Ti2Hf2Se3S5 [P1, #1]
functional: HISS
electron band mass: 0.59 m0

Y4RuNi3 [P4/mmm]
functional: r2SCAN
electrical resistivity at 300 K: 11 μΩ-cm

HgPbSTe [Pmm2, #25]
functional: SOGGA
softest optical mode frequency at q = 0 (negative if unstable): -34.64 cm⁻¹

TiPdNiGa [F-43m]
functional: OFR2
atomic volume: 14 Å3/atom

ZnHg4Se5 [R3m, #160]
functional: r2SCAN
softest optical mode frequency at q = 0 (negative if unstable): 16.84 cm⁻¹

GaIn6As7 [R3m, #160]
functional: PBEsol
C44: 24.34 GPa
Voigt-Reuss-Hill Poisson ratio ν_VRH: 0.292
Vickers hardness (empirical model): 4.136 GPa
polycrystalline P-wave velocity: 4.101 km s⁻¹
isotropic aggregate VS: 2.221 km s⁻¹
θD from elastic constants: 244.8 K

BaOCl [C2/m, #12]
functional: r2SCAN+rVV10
calculated E_gap: 3.1 eV

SrAl2C2 [P-3m1]
functional: PET-OMAD-S (machine-learned potential)
B0: 115 GPa

ScBC [P63/mmc]
functional: r2SCAN
atomic volume: 9 Å3/atom

Al3AgCu2O6 [C2/m, #12]
functional: LDA
energy relative to the composition-weighted average of CuAlO2 and AgAlO2 in their R-3m forms: 14.25 meV/atom

In5P4As [I-4, #82]
functional: r2SCAN
E_form: -0.4 eV atom⁻¹

Ca4PCl5 [C2/m, #12], -1% [100] uniaxial strain
functional: r2SCAN
atomic volume: 27 Å3/atom

In4AsPSb2 [I-4], -1% uniaxial strain along [001]
functional: MACE-MPA-0+D3(BJ) (machine-learned potential)
softest optical mode frequency at q = 0 (negative if unstable): 41.44 cm⁻¹

α-titanium, +1% [0001] uniaxial strain
functional: PBEsol
phonon-limited in-plane resistivity ρab at room temperature: 47.88 μΩ-cm
phonon-limited resistivity along the c axis at room temperature: 45.15 μΩ-cm
total EPC strength λ: 0.562
electronic mean free path ℓ at room temperature: 2.762 nm
experiment: unstrained Ti (P63/mmc): resistivity 45.35 μΩ cm (single crystal, in the basal plane, 273 K); unstrained Ti (hcp, P63/mmc): electron–phonon coupling constant 0.38; unstrained Ti (hexagonal, P63/mmc): resistivity 48 μΩ cm (single crystal, along c, 298 K)

CrRbS2 [R3m, #160], (10-10) biaxial strain, ε = -2%
functional: PBEsol
softest optical mode frequency at q = 0 (negative if unstable): 92.72 cm⁻¹

BiZnI [Cmcm, #63]
functional: MACE-MPA-0+D3(BJ) (machine-learned potential)
remark: without LO-TO splitting
highest Γ-point phonon frequency: 170 cm⁻¹